First-principles data

[SevenNet-l3i5 (machine-learned potential)] Ag4Sr (space group I4/mmm, no. 139): Hill shear modulus = 9.35 GPa, Young's modulus E in the Hill approximation = 26.58 GPa, Poisson's ratio (Voigt–Reuss–Hill average) = 0.421
[mBEEF] MnCo2Sn (space group Fm-3m): density of electronic states g(E) within roughly 0.2 eV on either side of the Fermi level = 0.529 states/eV per atom, average band velocity magnitude at EF = 4.243 10⁵ m/s, spin polarization near the Fermi level = 0.19 %, largest on-site spin moment = 3.525 μB; vs measured: ordered moment = 3.6 μB (L2_1, for Mn)
[GFN1-xTB (tight binding)] B3N2P (space group Imm2, no. 44) (remark: doubtful): directionally averaged hole effective mass (harmonic mean) = 0.474 m0
[PET-MAD-S 1.6 (machine-learned potential)] Ta4Zr4Si3Ge (space group Amm2, no. 38): volume = 18.3 Å³ per atom
[r²SCAN+D3(BJ)] Hg3Te2Cl2 (space group I213): lowest q = 0 optical phonon frequency ν_opt (minus sign if imaginary) = 11.17 1/cm, orientationally averaged electronic relative permittivity εr,∞ = 6.704, long-wavelength index of refraction (isotropic average) = 2.589, double refraction (ne − no) = 0.000; vs measured: refractive index = 2.68 (at 700 nm, measured dispersion)
[MACE-MPA-0 (machine-learned potential)] Ge4Si (space group R3m, no. 160): volume = 22.7 Å³ per atom
[MACE-MPA-0 (machine-learned potential)] CoIrSrB2 (space group I-4m2, no. 119): heat of formation = -0.43 eV/atom
[PET-OMat-S (machine-learned potential)] Zr2AuGa (space group Cmmm): lowest q = 0 optical phonon frequency ν_opt (minus sign if imaginary) = 52.58 1/cm